Calculated properties

## Sc2S (space group P63/mmc), on the lattice of Sc2Se
GGA-PBEsol results
electron-phonon resistivity at 300 K: 78.1 uOhm cm

## Ba2SiGeO6 (space group P21)
DD-PBE0 results
calculated minimum direct band gap: 7.472 eV

## ScSbNi2O6 (space group R3), -1.5% equibiaxial strain in (11-20)
EV93 results
remark: not the ground state
maximum local spin moment: 1.604 Bohr magnetons
lab value: unstrained ScSbNi2O6 (R3): ordered moment = 1.72 μB (for Ni, 4 K, neutron powder diffraction)

## LiZrRuAs (lithium zirconium ruthenium arsenide) (space group F-43m)
r2SCAN meta-GGA results
heat of formation: -0.69 eV/atom

## K3H2Br (space group P-3m1)
PBEsol+D3(BJ)-ATM results
electron band mass: 0.47 m₀

## La3YSc4Sb4 (space group I4mm), +3.6% shear strain between [001] and [100]
PET-MAD-S 1.6 (machine-learned potential) results
remark: without LO-TO splitting
highest phonon wavenumber at q = 0 (without LO–TO splitting): 237 1/cm

## KRbS (space group P63/mmc)
GGA-PBEsol results
heat of formation: -0.96 eV/atom

## VSnAsO6 (space group P312)
LDA+U results
remark: not the ground state
cell volume per atom: 10.3 Å³ per atom

## CaMgPH (space group R-3m)
HSE06 hybrid DFT results
heat of formation: -0.88 eV/atom

## intermetallic CaYPt2 (space group P4/mmm), under uniaxial strain of +1.5% in the [001] direction
MS0 results
cell volume per atom: 21.3 Å³ per atom

## Zn2CdSe3 (space group Cmc21)
r2SCAN meta-GGA results
avg. distance from Zn to its 4 NNs: 2.457 Å

## half-Heusler SnPtSc
r2SCAN meta-GGA results
heat of formation: -1.12 eV/atom

## intermetallic FeCo2Zn (space group Fm-3m)
vdW-DF-cx results
lowest zone-center optical phonon frequency (negative if imaginary): 218.5 1/cm

## CsCl-type MnNi
r2SCAN meta-GGA results
lattice parameter along the a axis: 2.923 Å
D_calc: 7.559 g cm⁻³
avg. NN distance r_NN: 2.531 Å
minimum first-shell coordination distance d_min of Mn: 2.531 Å
d_max from Mn to its first coordination shell: 2.531 Å
lab value: a = 2.97 Å (β, cubic, powder, precipitate isolated from aged Fe-Ni-Mn martensite, X-ray diffraction)

## SiGe2 (space group Pnnm)
HSE06 hybrid DFT results
cell volume per atom: 18.1 Å³ per atom

## Zr4Al (space group I4/m)
r2SCAN meta-GGA results
cell volume per atom: 21.7 Å³ per atom

## Ba3In2O6 (barium indium oxide) (space group I4/mmm), +1% equibiaxial strain in (110)
HSE06 hybrid DFT results
calculated energy gap: 2.07 eV
lab value: unstrained Ba3In2O6 (tetragonal, I4/mmm): band gap = 2.8 eV (powder)

## intermetallic Zr2Zn2GaAl (space group P-6m2)
optPBE-vdW results
heat of formation: -0.45 eV/atom

## MgCd3HgSeTe4 (space group Cm)
r2SCAN meta-GGA results
heat of formation: -0.61 eV/atom

## BaCaY4O8 (barium calcium yttrium oxide) (space group F-43m)
MACE-MPA-0 (machine-learned potential) results
cell volume per atom: 17.2 Å³ per atom

## intermetallic W3Mo2Ru (space group P4/mmm)
GGA-PBEsol results
second-order elastic constant C33: 428.4 GPa
second-order elastic constant C44: 126.3 GPa
direction-averaged ω_p: 4.643 eV
free-carrier plasma energy in the ab plane: 4.871 eV
c-axis unscreened plasma energy: 4.147 eV
direction-averaged ρλ: 8.963 10⁻¹⁶ Ω m²

## CoTiGe2Si2 (space group R3m)
SCAN+rVV10 results
cell volume per atom: 15.1 Å³ per atom

## TiS2 (titanium sulfide) (space group P21/c)
CHGNet 0.3.0 (machine-learned potential) results
cell volume per atom: 17.8 Å³ per atom
lab value: TiS2 (C2/m): volume = 39.12 Å³/atom (diffraction)

## Ca2BaTe3 (space group P-3m1)
GGA-PBEsol results
electron band mass: 0.34 m₀

## MgCd3S4 (magnesium cadmium sulfide) (space group I-42m)
PET-MAD-S 1.6 (machine-learned potential) results
heat of formation: -1.04 eV/atom

## Ga5InP3Sb3 (space group P3m1), at 3 GPa
r2SCAN meta-GGA results
lattice parameter along the a axis: 4.062 Å
unit-cell parameter c: 20.36 Å
D_calc: 5.259 g cm⁻³
avg. NN distance r_NN: 2.457 Å
minimum first-shell coordination distance d_min of Sb: 2.545 Å
d_max from Sb to its first coordination shell: 2.687 Å

## V4NiPd (space group Cmmm), +1.5% biaxial strain in the (001) plane
SevenNet-l3i5 (machine-learned potential) results
lowest zone-center optical phonon frequency (negative if imaginary): 31.91 1/cm

## AlGaAsSb (space group R3m)
PET-OMat-S (machine-learned potential) results
cell volume per atom: 27.1 Å³ per atom

## Cd2Be2Se3Te (space group Pm)
evGW@r2SCAN results
calculated minimum direct band gap: 2.001 eV

## CaSbO2Cl (space group P21/m), -1% equibiaxial strain in (001)
GGA-PBEsol results
total energy per atom referenced to zero strain: 1.052 meV/atom
mean in-plane stress σ_∥ (positive = tensile): -0.908 GPa

## W2NbB2 (space group P4/mbm)
GGA-PBEsol results
lowest zone-center optical phonon frequency (negative if imaginary): 97.35 1/cm
ab-plane electron-phonon resistivity at 300 K: 25.09 uOhm cm
300 K lattice-scattering resistivity along c: 40.56 uOhm cm
λ: 0.808
electronic mean free path at T = 300 K: 3.786 nm

## Pb4SnSe4Te (space group R3m)
r2SCAN+rVV10 results
cell volume per atom: 29.5 Å³ per atom